DFT results

r2SCAN gives monoclinic InAs3O9 (space group Cc) an enthalpy of formation of -1.37 eV atom⁻¹.

r2SCAN predicts that a (103)-oriented surface of tetragonal Li4La2BeSiO8 (space group P-42m) has a surface energy γ of 1.01 J/m².

r2SCAN gives Y3Ga5O12 (space group Ia-3d) a theoretical Eg of 4.27 eV. In the lab, it shows an optical gap of 5.93 eV (8 K, host exciton peak).

r2SCAN predicts that Pa3AsN4 (space group Cmcm) has an enthalpy of formation of -1.91 eV atom⁻¹.